Computed values

tetragonal AgZn₂AlS₄ [I4̄2m] by HSE06 => volume 20.6 Å³/atom
orthorhombic K₂Zn₃S₄ [Ibam] by r2SCAN => volume 22.8 Å³/atom
rhombohedral SnSiO₃ [R3̄] by r2SCAN+rVV10 => volume 13.3 Å³/atom
trigonal Hf₃In₆Sn₃B₄ [P3̄m1] by r2SCAN => volume 19.5 Å³/atom
orthorhombic BaCu₄S₃ [Cmcm] by r2SCAN => volume 18.2 Å³/atom; vs observed: volume = 18.24 Å³/atom (diffraction)
hexagonal ordered Hf₀.₅Zr₀.₅O [P6̄] by r2SCAN => volume 12.7 Å³/atom
orthorhombic Cs₂Ag₂GeS₄ [Pccm] by r2SCAN => volume 28.9 Å³/atom
hexagonal NaAs₄O₆Br [P6/mmm] by r2SCAN+rVV10 => volume 17.1 Å³/atom; vs observed: NaAs4O6Br (Pnma): volume = 16.65 Å³/atom (diffraction)
Na2(NO3)I [P2/c] by r2SCAN => volume 18.6 Å³/atom
TaWSi4 [C2/m] by r2SCAN => volume 13.9 Å³/atom
ThPd2Si2 [I4/mmm] by r2SCAN => volume 17.9 Å³/atom
orthorhombic AcTlGe [Imma] by r2SCAN => volume 29.6 Å³/atom
Ba2La5Cu12 [P6/mmm] by r2SCAN => volume 23.8 Å³/atom
trigonal Os₂Ir₂Pt [P3m1] by r2SCAN => volume 14.4 Å³/atom
trigonal MgAl₆SiC₄O₄ [P3m1] by r2SCAN => volume 11.1 Å³/atom
SrLa3Sb2 [P4/nmm] by PBE => volume 34.0 Å³/atom
Li2BeSiO4 [I-4] by PBEsol => volume 8.8 Å³/atom; vs observed: Li2BeSiO4 (Pc): volume = 8.88 Å³/atom (diffraction)
hexagonal Th₂FeNiI [P6̄m2] by r2SCAN => volume 25.6 Å³/atom
cubic Mg₃NF₃ [Pm3̄m] by r2SCAN => volume 10.6 Å³/atom; vs observed: volume = 10.71 Å³/atom (diffraction)
orthorhombic Cs₂Al₂Si₃O₁₀ [Fdd2] by r2SCAN => volume 16.4 Å³/atom
trigonal Na₃ErCl₆ [P3̄1c] by r2SCAN+rVV10 => volume 25.4 Å³/atom; vs observed: Na3ErCl6 (P21/c): volume = 25.21 Å³/atom (diffraction)
orthorhombic ScMg₂ [Cmmm] by r2SCAN => volume 23.0 Å³/atom
CsErS2 [R-3m] by r2SCAN+rVV10 => volume 27.9 Å³/atom
triclinic CaBi₂ThO₆ [P1̄] by r2SCAN => volume 16.6 Å³/atom